Computed values

Q: What does MACE-MPA-0 (machine-learned potential) give for CsRb3Se6 (#8) (under biaxial strain of -3% in the (001) plane) (remark: doubtful: it relaxed to a cell whose proportions differ from the given one's by over 8%)?
A: The volume is 36.7 Å3/atom.

Task: estimate the optB88-vdW result for AlB7As8 (#25).
Answer: volume 19.8 Å3/atom

Q: What does rev-vdW-DF2 give for CuSn2SbCl8 (#99)?
A: The volume is 26.9 Å3/atom.

Task: estimate the LDA result for PdCuIn (P3m1).
Answer: volume 15.0 Å3/atom

Task: estimate the LDA result for BaSrHf2O6 (R3m).
Answer: theoretical bandgap 3.65 eV

Task: estimate the PET-OMAD-S (machine-learned potential) result for Ge2SnSiN4 (#82).
Answer: lowest Γ-point phonon frequency excluding acoustic modes (imaginary reported as negative) -222.4 cm⁻¹

Q: What does PBEsol give for Ga7AlBi8 (#115)?
A: The volume is 31.8 Å3/atom.

Task: estimate the LDA result for MnPtGa (#194) (under biaxial strain of -0.8% in the (0001) plane).
Answer: length of lattice vector a 4.226 Å, c 5.287 Å, density ρ 12.99 g/cm³, average nearest-neighbor distance 2.507 Å, shortest Mn–neighbor distance in the first coordination shell 2.643 Å and longest Mn–X distance (X = first-shell neighbor) 2.775 Å
As measured, unstrained MnPtGa (P63/mmc) has a = 4.331, c = 5.574 Å (300 K, neutron powder diffraction).

Q: What does r2SCAN give for HfNb2CN2 (P3m1) (+4.5% shear strain between [1-100] and [0001])?
A: The average nearest-neighbor distance is 2.179 Å, the shortest C–neighbor distance in the first coordination shell is 2.195 Å and the longest C–X distance (X = first-shell neighbor) is 2.268 Å.

Q: What does rigid-ion Morse (force field) give for ZrTi3O8 (#10) (under biaxial strain of +3% in the (100) plane)?
A: The volume is 11.4 Å3/atom.

Q: What does PBEsol give for PbBi5 (#189) (at a pressure of 6 GPa) (remark: doubtful)?
A: The DOS near E_F (about ±0.2 eV) is 0.519 states/eV per atom.

Q: What does SevenNet-l3i5 (machine-learned potential) give for Al4TiC4 (#164)?
A: The arithmetic mean of the Voigt and Reuss shear moduli is 109.5 GPa, the modulus of elasticity (Hill average) is 270.0 GPa, the single-crystal elastic constant C11 is 331.0 GPa, the single-crystal elastic constant C12 is 133.7 GPa, the single-crystal elastic constant C13 is 66.19 GPa and the single-crystal elastic constant C33 is 325.5 GPa.

Task: estimate the PBEsol result for Au2CdSnTe4 (#121) (at a pressure of 1 GPa).
Answer: volume 31.9 Å3/atom

Task: estimate the LDA result for MoVSe4 (P-6m2).
Answer: DOS near E_F (about ±0.2 eV) 0.353 states/eV per atom, spin polarization near the Fermi level -26.16 % and highest spin moment of any atom 0.816 μB

Q: What does optB86b-vdW give for elpasolite Rb2NaScF6 (remark: doubtful: it includes the strain energy of another functional's geometry)?
A: The enthalpy of formation is -3.49 eV atom⁻¹.

Q: What does SevenNet-0 (machine-learned potential) give for V2GeSn (#160)?
A: The volume is 19.4 Å3/atom.

Task: estimate the rigid-ion Morse (force field) result for cubic perovskite barium metatitanate (remark: without LO-TO splitting).
Answer: highest-frequency Γ mode without LO–TO splitting 644 cm⁻¹
When BaTiO3 (P4mm) is measured, the highest zone-centre phonon is 515 cm⁻¹ (single crystal, Raman).

Q: What does PBE give for PdPtGeSi (#31)?
A: The DOS near E_F (about ±0.2 eV) is 0.268 states/eV per atom.

Q: What does LDA give for In3GaTe4 (I422) (+0.75% biaxial strain in the (001) plane)?
A: The volume is 28.7 Å3/atom.

Task: estimate the HSE06@PBE result for HfZrO4 (hafnium zirconate) (#115) (under biaxial strain of +1.2% in the (100) plane).
Answer: theoretical bandgap 6.27 eV

Task: estimate the PBE result for RuRhNi (P3m1) (on the lattice of RuCoNi).
Answer: average nearest-neighbor distance 2.518 Å and ⟨d_NN⟩ (Rh site, 12-fold coordination) 2.588 Å

Q: What does PBEsol give for fluorite PrO2?
A: The theoretical bandgap is 0.00 eV.
When it is measured, the optical gap is 2.0 eV (from O 2p to Pr 4f states, at an unstated temperature, by diffuse reflectance).

Task: estimate the Stillinger-Weber (force field) result for Cd7S4Se3 (#160).
Answer: single-crystal elastic constant C44 34.08 GPa, Poisson's ratio (Voigt–Reuss–Hill average) 0.238, polycrystalline longitudinal sound velocity 4.506 km s⁻¹, v_t (polycrystal) 2.642 km s⁻¹ and Debye temperature (elastic) 294.2 K

Q: What does PBE give for Fe3Co2Pt7 (#115)?
A: The magnetic moment is 1.25 μB per atom.

Q: What does r2SCAN give for Zn3S2Te (#156)?
A: The single-crystal elastic constant C13 is 37.06 GPa, the single-crystal elastic constant C33 is 126.0 GPa, the single-crystal elastic constant C44 is 26.19 GPa, the Poisson's ratio (Voigt–Reuss–Hill average) is 0.294, the polycrystalline longitudinal sound velocity is 4.710 km s⁻¹ and the v_t (polycrystal) is 2.543 km s⁻¹.

Task: estimate the PBEsol result for Ag2CuAl2 (#160).
Answer: ρλ product along [001] 10.45 10⁻¹⁶ Ω m²

Q: What does PW91 give for La5YO9 (P3m1) (+2.4% biaxial strain in the (0001) plane)?
A: The theoretical minimum direct energy gap is 3.806 eV.

Q: What does PET-OMat-S (machine-learned potential) give for Zn2SeTe (#115)?
A: The volume is 26.6 Å3/atom.

Q: What does PET-MAD-S 1.6+D3(BJ) (machine-learned potential) give for Ga4TeSe3 (#156) (under biaxial strain of -3% in the (0001) plane, other dimensions fixed)?
A: The lowest Γ-point phonon frequency excluding acoustic modes (imaginary reported as negative) is 20.37 cm⁻¹.

Task: estimate the MACE-MPA-0 (machine-learned potential) result for Co3NiSi4 (#146) (uniaxial [1-100] strain of -4.5%).
Answer: volume 10.6 Å3/atom

Q: What does PBE give for Ba3TaHf2O9 (#123)?
A: The density ρ is 8.310 g/cm³, the average nearest-neighbor distance is 2.251 Å, the length of lattice vector a is 4.173 Å, the c is 12.55 Å and the ⟨d_NN⟩ (Hf site, 6-fold coordination) is 2.097 Å.

Task: estimate the r2SCAN result for CdCl2 (cadmium dichloride) (#164) (remark: doubtful: it includes the strain energy of another functional's geometry).
Answer: ΔE relative to R-3m 1.72 meV atom⁻¹